Calculations on BSnN2Cl [I-4m2, No. 119] with GGA-PBEsol yield a crystallographic density Dx of 4.790 g/cm^3, an average nearest-neighbor distance of 1.784 angstrom, a lattice constant a of 3.859 angstrom, a unit-cell edge length c of 8.985 angstrom and an average of the 4 shortest interatomic distances from the Sn site of 2.125 angstrom.
With GGA-PBEsol, we obtain for Al5AsSb4 [R3m, No. 160] (+1% (0001) biaxial strain) a strain perpendicular to the (0001) plane of -0.560 %.
Calculations on a 2D form of titanium tribromide (TiBr3) (uniaxial Δa/a0 = -0.75%, with a the shortest lattice vector) with GGA-PBE yield a work function of 4.84 eV.
With PET-OMat-S (machine-learned potential), we obtain for Cu2ZnSnSSe3 [Cm, No. 8] (+3% (001) biaxial strain) a strain energy Es of 8.433 meV atom⁻¹ and a ⟨σ∥⟩ (tension positive) of 1.901 GPa.
With GW (G0W0 from PBE), we obtain for InGaS2 [P-6m2] a computed energy band gap of 1.94 eV.
With GGA-PBEsol, we obtain for Cs2AuF4 [I4/mmm, No. 139] a DOS near EF (about ±0.2 eV) of 0.361 states/eV per atom.
With r2SCAN+rVV10, we obtain for tetradymite-type Sb2SeTe2 [R-3m] (+2% biaxial strain in the (0001) plane) a strain energy Es of 6.089 meV atom⁻¹ and a ⟨σ∥⟩ (tension positive) of 1.557 GPa.
Calculations on LaPt3B [P6/mmm] (+1.6% biaxial strain in the (0001) plane) with GGA-PBE yield a DOS near EF (about ±0.2 eV) of 0.452 states/eV per atom, a strain energy Es of 7.621 meV atom⁻¹ and a ⟨σ∥⟩ (tension positive) of 3.897 GPa.
Calculations on BiAlO2Te [I4mm, No. 107] with SevenNet-l3i5 (machine-learned potential) yield an E_form of -1.33 eV atom⁻¹.
Calculations on Al2CS [R3m, No. 160] (-2% (0001) biaxial strain) with GGA-PBEsol yield a strain energy Es of 11.32 meV atom⁻¹ and a ⟨σ∥⟩ (tension positive) of -6.020 GPa.
With r2SCAN+D3(BJ), we obtain for NbW3S8 [Imm2] (-2% biaxial strain in the (010) plane) a V/N of 17.6 A^3/atom.
Experiment gives HgTe (F-43m) an electron mass of 0.029 m_e (2e+15 carriers per cm³, bulk). With AM05, we obtain for HgTe [P3221] an electron effective mass m* of 0.51 m0.
Calculations on O3-NaScO2 [R-3m] (+3% biaxial strain in the (0001) plane, other dimensions held) with GGA-PBEsol yield an average nearest-neighbor distance of 2.241 angstrom, a smallest first-neighbour distance of oxygen of 2.161 angstrom and a distance from O to its farthest first-shell neighbor of 2.161 angstrom.
In experiments on Sr2VO4 (I4/mmm), the volume is 13.22 Å³/atom (diffraction). Calculations on alpha-Sr2VO4 [I4/mmm, No. 139] with GGA-PBEsol yield a V/N of 12.9 A^3/atom.
In the lab, Mn2AlB2 (Cmmm) shows an ordered moment of 0.71 μB (for Mn, 1.6 K, neutron powder diffraction). Calculations on Mn2AlB2 MAB phase [Cmmm] with WC yield a DOS near EF (about ±0.2 eV) of 0.539 states/eV per atom, a spin polarisation near the Fermi level of 25.42 % and a largest on-site spin moment of 0.376 Bohr magnetons.
With GFN1-xTB (tight binding), we obtain for PbSi5N8 [Pm, No. 6] (remark: doubtful) an electron effective mass m* of 1.62 m0.